DFT results

When MoZrN2 (P-6m2) (under biaxial strain of +1% in the (0001) plane) is calculated with DFT (PBEsol), the lattice parameter a is 3.008 Å, the unit-cell parameter c is 5.521 Å, the volumetric mass density is 8.257 g cm⁻³, the ⟨d_NN⟩ is 2.187 Å, the minimum first-shell coordination distance d_min of Zr is 2.287 Å and the largest Zr–ligand distance in the first coordination shell is 2.287 Å.
We ran DFT (PBEsol) on a 2D form of NbSSe and found that its lattice parameter a is 3.362 Å, its ⟨d_NN⟩ is 2.499 Å and its geometric thickness (center to center of the outermost atoms) is 3.219 Å.
We ran DFT (PBEsol) on NbGaC2 (P6_3mc) (under biaxial strain of +1.5% in the (11-20) plane) and found that its lattice parameter a is 3.482 Å, its unit-cell parameter c is 10.43 Å, its volumetric mass density is 5.741 g cm⁻³, its ⟨d_NN⟩ is 2.027 Å, its minimum first-shell coordination distance d_min of Ga is 2.067 Å and its largest Ga–ligand distance in the first coordination shell is 2.138 Å.
We ran DFT (PBE) on NiTi5As2 (I4/mcm) and found that its lattice parameter a is 9.944 Å and its unit-cell parameter c is 4.972 Å.
When β-SnSe (Cmcm) (+0.8% uniaxial strain along [001]) is calculated with rev-vdW-DF2, the lattice parameter a is 4.246 Å, the unit-cell parameter b is 11.75 Å, the unit-cell parameter c is 4.307 Å, the volumetric mass density is 6.107 g cm⁻³, the ⟨d_NN⟩ is 2.740 Å and the minimum first-shell coordination distance d_min of Sn is 2.740 Å. In the lab, unstrained SnSe (orthorhombic distorted rock salt, Pnma) shows a density of 6.18 g/cm³ (300 K).
We ran rev-vdW-DF2 on SnPbO2 (P4mm) and found that its lattice parameter a is 3.921 Å, its unit-cell parameter c is 4.938 Å, its volumetric mass density is 7.830 g cm⁻³ and its ⟨d_NN⟩ is 2.259 Å.
When Ca4Te3Se (Pm-3m) is calculated with DFT (PBEsol), the lattice parameter a is 6.206 Å, the volumetric mass density is 4.322 g cm⁻³ and the ⟨d_NN⟩ is 3.103 Å.
When Sn2CoMnO6 (R3) (under biaxial strain of -3% in the (0001) plane) is calculated with DFT (PBE) (remark: not the ground state), the lattice parameter a is 5.227 Å, the unit-cell parameter c is 14.71 Å, the volumetric mass density is 6.402 g cm⁻³, the ⟨d_NN⟩ is 2.039 Å, the minimum first-shell coordination distance d_min of O is 2.022 Å and the largest O–ligand distance in the first coordination shell is 2.329 Å.
When AlGa3N4 (Pm) (under biaxial strain of -1.5% in the (001) plane) is calculated with DFT (PBE), the lattice parameter a is 5.116 Å, the unit-cell parameter b is 3.147 Å, the unit-cell parameter c is 5.583 Å, the volumetric mass density is 5.397 g cm⁻³, the ⟨d_NN⟩ is 1.922 Å and the minimum first-shell coordination distance d_min of Al is 1.893 Å.
When Ti3VSi4 (Pmmm) (+1.2% uniaxial strain along [100]) is calculated with DFT (PBEsol), the lattice parameter a is 3.543 Å, the unit-cell parameter b is 4.162 Å, the unit-cell parameter c is 7.486 Å, the volumetric mass density is 4.617 g cm⁻³, the ⟨d_NN⟩ is 2.564 Å and the minimum first-shell coordination distance d_min of Si is 2.548 Å.
We ran DFT (PBE) on pyrite-type palladium diselenide and found that its lattice parameter a is 6.268 Å, its volumetric mass density is 7.131 g cm⁻³ and its ⟨d_NN⟩ is 2.503 Å. As measured, PdSe2 (distorted pyrite-type orthorhombic, Pbca) has a density of 6.77 g/cm³.
When IrRu3 (Pmm2) is calculated with DFT (r2SCAN), the lattice parameter a is 2.715 Å, the unit-cell parameter b is 4.293 Å, the unit-cell parameter c is 4.709 Å, the volumetric mass density is 14.99 g cm⁻³, the ⟨d_NN⟩ is 2.656 Å and the minimum first-shell coordination distance d_min of Ir is 2.661 Å.
We ran DFT (PBE) on IrLi (P-6m2) and found that its lattice parameter a is 2.666 Å, its unit-cell parameter c is 4.392 Å and its ⟨d⟩ from the Ir site to its 12 NNs is 2.674 Å. When IrLi (P-6m2) is measured, a = 2.65, c = 4.399 Å (hexagonal, isostructural to LiRh (P-6m2), powder XRD).
When tetragonal perovskite potassium niobate is calculated with DFT (PBEsol), the lattice parameter a is 3.970 Å, the unit-cell parameter c is 4.061 Å, the volumetric mass density is 4.670 g cm⁻³, the ⟨d_NN⟩ is 2.097 Å and the smallest separation between any niobium atom and another atom is 1.864 Å. In the lab, KNbO3 (P4mm) shows a = 3.997 Å (tetragonal perovskite). In the lab, KNbO3 (Amm2) shows a density of 4630 kg/m³ (single crystal).
When GeC4Si3 (P3m1) is calculated with DFT (PBE), the lattice parameter a is 3.132 Å, the unit-cell parameter c is 10.52 Å, the volumetric mass density is 3.807 g cm⁻³, the ⟨d_NN⟩ is 1.838 Å, the minimum first-shell coordination distance d_min of Si is 1.881 Å and the largest Si–ligand distance in the first coordination shell is 1.925 Å.
We ran DFT (PBEsol) on Mo3CrN4 (P-3m1) and found that its lattice parameter a is 2.800 Å, its unit-cell parameter c is 10.99 Å, its volumetric mass density is 8.811 g cm⁻³ and its ⟨d_NN⟩ is 2.106 Å.
When delta2-molybdenum mononitride (ε_[1-100] = +1.5%, uniaxial) is calculated with DFT (PBEsol), the lattice parameter a is 2.857 Å, the unit-cell parameter c is 5.617 Å, the volumetric mass density is 9.285 g cm⁻³, the ⟨d_NN⟩ is 2.159 Å, the minimum first-shell coordination distance d_min of Mo is 2.159 Å and the largest Mo–ligand distance in the first coordination shell is 2.163 Å. Experimentally, unstrained MoN (hexagonal) has a density of 9.2 g/cm³ (298 K).
We ran DFT (PBE) on Zr4Hf3N7 (C2/m) (under biaxial strain of +2% in the (100) plane) and found that its lattice parameter a is 10.56 Å, its unit-cell parameter b is 3.295 Å, its unit-cell parameter c is 9.889 Å, its volumetric mass density is 9.686 g cm⁻³, its ⟨d_NN⟩ is 2.282 Å and its minimum first-shell coordination distance d_min of N is 2.260 Å.
We ran DFT (PBE) on Ag5CuSn2 (Pmm2) (-3% biaxial strain in the (100) plane) and found that its lattice parameter a is 4.969 Å, its unit-cell parameter b is 5.747 Å, its unit-cell parameter c is 5.110 Å, its volumetric mass density is 9.563 g cm⁻³, its ⟨d_NN⟩ is 2.851 Å and its minimum first-shell coordination distance d_min of Ag is 2.807 Å.
We ran DFT (LDA) on BiReO4 (Cmcm) (ε_[001] = -2%, uniaxial) and found that its lattice parameter a is 3.845 Å, its unit-cell parameter b is 15.06 Å, its unit-cell parameter c is 5.358 Å, its volumetric mass density is 9.830 g cm⁻³, its ⟨d_NN⟩ is 1.986 Å and its minimum first-shell coordination distance d_min of Re is 1.856 Å. In experiments on BiReO4 (Cmcm), a = 3.839, b = 14.914, c = 5.534 Å (diffraction, on the paper's own axes).
When Ti2GeSi3 (C222) (ε_[001] = -1.2%, uniaxial) is calculated with DFT (PBE), the lattice parameter a is 4.876 Å, the unit-cell parameter b is 8.647 Å, the unit-cell parameter c is 8.275 Å, the volumetric mass density is 4.809 g cm⁻³, the ⟨d_NN⟩ is 2.569 Å and the minimum first-shell coordination distance d_min of Ge is 2.574 Å.
When SnHf2SiO8 (I-4m2) (ε_[110] = +2.4%, uniaxial) is calculated with DFT (PBE), the lattice parameter a is 6.805 Å, the unit-cell parameter c is 6.403 Å, the volumetric mass density is 7.081 g cm⁻³, the ⟨d_NN⟩ is 1.857 Å, the minimum first-shell coordination distance d_min of Si is 1.659 Å and the largest Si–ligand distance in the first coordination shell is 1.659 Å.
We ran DFT (r2SCAN) on B2 AuLu (under biaxial strain of -2% in the (111) plane) and found that its lattice parameter a is 3.486 Å, its volumetric mass density is 14.60 g cm⁻³, its ⟨d_NN⟩ is 2.991 Å, its minimum first-shell coordination distance d_min of Au is 2.991 Å, its largest Au–ligand distance in the first coordination shell is 3.100 Å and its relative change in the (111) interplanar spacing is 2.022 %. Experimentally, unstrained AuLu (CsCl type, Pm-3m) has a = 3.495 Å (298 K).
When ZnCuF3 (Cmcm) (at 16 GPa) is calculated with DFT (PBE), the lattice parameter a is 3.049 Å, the unit-cell parameter b is 9.102 Å, the unit-cell parameter c is 7.251 Å, the volumetric mass density is 6.136 g cm⁻³ and the ⟨d_NN⟩ is 2.044 Å.